Calculated properties

Within BEEF-vdW, MgZr3 [I4/mmm] (+1.5% biaxial strain in the (001) plane) is found to have an energy relative to the unstrained cell of 4.120 meV/atom and a mean in-plane stress, positive in tension of 1.954 GPa.

Within r²SCAN, ZrNiCuAl [F$\bar{4}$3m] is found to have a lattice constant a of 6.139 Å, a density of 6.902 g/cm³, a mean distance to the nearest neighbour of 2.658 Å and a shortest distance from Ni to another atom of 2.658 Å.

Within GGA-PBEsol, Zn$_{2}$Hf$_{2}$S$_{5}$O [P1] is found to have a longitudinal speed of sound in a polycrystal of 4.251 km/s, a transverse speed of sound in a polycrystal of 2.371 km/s and an elastic Debye temperature of 295.1 K.

Within GGA-PBEsol, Mo$_{4}$N$_{3}$ [R$\bar{3}$m] is found to have a lowest optical phonon at the zone centre (negative if imaginary) of -39.78 cm⁻¹.

Within SevenNet-0 (machine-learned potential), CuAl$_{4}$InO$_{8}$ [R3m] is found to have a bulk modulus of 183 GPa.

Within PET-MAD-S 1.6 (machine-learned potential), Lu3InC6N12 [R3] is found to have a transverse speed of sound in a polycrystal of 2.421 km/s and an elastic Debye temperature of 328.5 K.

Within r²SCAN, Ba$_{2}$RuZnO$_{6}$ [Fm$\bar{3}$m] (+2% axial strain in the [111] direction) (remark: not the ground state) is found to have a volume of 13.3 Å³ per atom.

FrLiS [Cmcm] was studied in GGA-PBEsol, where its mean electron mass equals 0.30 electron masses.

Mg$_{3}$HgO$_{4}$ [Imm2] was studied in rMS-RPBEl, where its hole mass (harmonic mean over directions) equals 2.072 m_e.

Within WC, MoZrCrRu [P4mm] is found to have an energy of formation of -0.06 eV per atom.

B2 magnesium oxide was studied in GGA-PBEsol, where its energy relative to the P63/mmc structure equals 673.4 meV/atom.

Within r²SCAN, KAg$_{2}$ [Imma] (with the lattice vectors of KIn$_{2}$) (remark: without LO-TO splitting) is found to have a top optical phonon of 108 cm⁻¹.

Within PET-OMat-S (machine-learned potential), BeHg$_{4}$Te$_{5}$ [I$\bar{4}$] is found to have an energy of formation of -0.19 eV per atom.

Within HSE, Al2B3N5 [I-4m2] (at 2 GPa) is found to have a calculated smallest direct gap of 4.629 eV.

Within HSE, InAl$_{4}$N$_{5}$ [I$\bar{4}$m2] is found to have a calculated band gap of 3.49 eV. In experiments on Al0.8In0.2N (alloy, P63mc), the band gap is 4.24 eV (film, along c, 300 K, spectroscopic ellipsometry).

SrInClBr$_{2}$ [P2$_{1}$/m] ((001) in-plane biaxial strain of +2.4%, no out-of-plane cell relaxation) was studied in r²SCAN, where its static permittivity equals 10.5.

Within GGA-PBEsol, Sr3HgF8 [Pm-3m] is found to have a mean electron mass of 0.65 electron masses.

In$_{7}$Pb$_{2}$ [P$\bar{3}$1m] was studied in LDA, where its density of states within about 0.4 eV of the Fermi level equals 0.436 states/eV per atom and its highest zone-centre vibration of the computed cell equals 109.6 cm⁻¹.

In$_{5}$AlAs$_{6}$ [P3m1] (uniaxially strained by -2.25% along [1$\bar{1}$00], zero transverse strain) was studied in r²SCAN, where its mean distance to the nearest neighbour equals 2.569 Å, its shortest distance from In to its first shell of neighbours equals 2.599 Å and its longest distance from In to its first shell of neighbours equals 2.647 Å.

Within rVV10, Ga4Se3S [P63mc] (-1.2% biaxial strain in the (0001) plane) is found to have a volume of 24.5 Å³ per atom.

Within HSE, Cs5HBr2F2 [C2/m] (remark: doubtful: it includes the strain energy of another functional's geometry) is found to have an energy of mixing from Cs5HF4 and Cs5HBr4 in the C2/m structure of 41.55 meV/atom.

Within PET-OMAD-S (machine-learned potential), ScBiS$_{3}$ [R3c] (-0.8% axial strain in the [1$\bar{1}$00] direction) (remark: without LO-TO splitting) is found to have a top optical phonon of 331 cm⁻¹.

BaLuAgSe$_{3}$ [Cmcm] was studied in PET-OMAD-S (machine-learned potential), where its bulk modulus equals 43 GPa.

rock-salt InSe [Fm-3m] (+2% uniaxial strain along [001]) was studied in GGA-PBEsol, where its density of states within about 0.2 eV of the Fermi level equals 0.453 states/eV per atom, its mean Fermi velocity equals 9.045 10⁵ m/s, its energy relative to the unstrained cell equals 1.681 meV/atom and its uniaxial stress, positive in tension equals 0.778 GPa.